Computed values

We ran PBEsol on the (001) facet of NbCoAl (Pnma, orthorhombic) (10.9 Å film) and found that its work function is 4.07 eV. When the (100) facet of Cs2PdI2Cl4 (I4/mmm, tetragonal) (12.1 Å film) is calculated with PBEsol, the ionisation energy is 6.28 eV. We ran HSE12 on a thin film exposing the (001) face of MoNiB2 (about 13 Å thick (on the ordered crystal's own axes), with Ir for the outermost Ni) and found that its N(E) within ~0.2 eV of EF is 0.245 states/eV per atom. When HgGa2Te2Se2 (P1) is calculated with LDA, the E_f is -0.37 eV atom⁻¹. We ran PET-OMat-S (machine-learned potential) on Fe3Ni2 (Pmna, orthorhombic) and found that its E_f is 0.02 eV atom⁻¹. We ran LDA on a neutral interstitial Cu atom in Hf2ZrS3Se3 (P31m, trigonal) (27-atom cell) (remark: doubtful) and found that its M_tot per cell is 0.000 μ_B and its highest spin moment of any atom is 0.000 μ_B. When a neutral S-on-Te antisite defect (next to 4 Cd) in Cd3Zn2S2Te3 (Cm, monoclinic) (30-atom cell, from the pure elements) is calculated with r²SCAN+D3(BJ)-ATM, the formation energy is -0.92 eV. When the (010) facet of Ta5Mo3 (C2/m, monoclinic) (8.0 Å film) is calculated with r²SCAN, the N(E) within ~0.2 eV of EF is 0.918 states/eV per atom. When a N substitutional on S (site 2 of 4) in SrB2S4 (Cc, monoclinic) (1 in 24) is calculated with HISS (remark: doubtful: the cell isn't fully relaxed), the theoretical maximum bandgap in the neighbourhood of the Fermi energy is 2.772 eV, the theoretical energy separation between the highest filled and lowest empty states is 2.772 eV, the M_tot per cell is 1 μ_B and the highest spin moment of any atom is 0.494 μ_B. We ran HSE06 on Mg2Cd3Te5 (C2) and found that its theoretical lowest direct bandgap is 2.195 eV. Measurements on Cd0.6Mg0.4Te (alloy, F-43m) find a band gap of 2.35 eV (film, 5 K). When TaWMo2 (P4/mmm, tetragonal) is calculated with r²SCAN, the N(E) within ~0.2 eV of EF is 0.449 states/eV per atom and the average electron speed at the Fermi level is 7.256 10⁵ m/s. When Ti4CoAg3 (P4/mmm, tetragonal) is calculated with r²SCAN, the average volume per atom is 16.2 A^3/atom. We ran SevenNet-0+D3(BJ) (machine-learned potential) on the (100) facet of Ca2CuF8 (C2/m, monoclinic) (8.9 Å film) and found that its surface formation energy is 0.61 J/m². We ran LDA on Se substituting for At in a sheet of At (1 in 32) and found that its M_tot per cell is 0.998 μ_B and its highest spin moment of any atom is 0.396 μ_B. When the (100) facet of Co3Ni (Pmmn, orthorhombic) (4.0 Å film) is calculated with r²SCAN, the net magnetic moment μ is 1.57 μB/atom. When the (11-20) surface of BaSrPtGe (R3m) (6.6 Å film) is calculated with r²SCAN+SOC, the work function is 2.73 eV. When a Cu substitutional on Mn in MnAu4Al2 (I4/mmm, tetragonal) (1 in 4) is calculated with PBEsol, the N(E) within ~0.4 eV of EF is 0.399 states/eV per atom, the spin polarization near EF is -3.92 %, the M_tot per cell is 3.33 μ_B and the highest spin moment of any atom is 3.541 μ_B. We ran mBEEF on the (10-10) facet of Mg3Y3Pd2Au (P-62m, hexagonal) (6.4 Å film) and found that its work function is 3.16 eV. When the (100) facet of CaY2O2 (I4/mmm, tetragonal) (3.9 Å film) is calculated with HSE06, the work function is 2.72 eV. We ran HISS on a sheet of SnTeS4 (Pmn21) (4 layers) and found that its theoretical lowest direct bandgap is 1.725 eV and its hole effective mass (harmonic mean over directions) is 0.519 m₀. When the (10-10) surface of Y3PtIn3Sn2 (P-62m) (6.5 Å film) is calculated with PBEsol (remark: doubtful), the work function is 3.61 eV. We ran r²SCAN on a neutral S-on-Sn antisite defect in PbSnS2 (P-1, triclinic) (32-atom cell, from the pure elements) (remark: doubtful: the cells may differ in a second way, such as a distortion that only some of them made, so their differences needn't come from the stated change) and found that its formation energy is 0.90 eV. We ran r²SCAN+rVV10 on an Ag substitutional on Cd (site 3 of 8) in ordered CdS0.25Se0.75 (P3m1, trigonal) (1 in 24) (remark: doubtful: the moment doesn't fit the electron count, so bands are partly filled on this k-mesh) and found that its theoretical maximum bandgap in the neighbourhood of the Fermi energy is 0.798 eV and its theoretical energy separation between the highest filled and lowest empty states is 0.000 eV. We ran HSE06 on Y3TiGa12 (P4/mmm) and found that its N(E) within ~0.4 eV of EF is 0.351 states/eV per atom.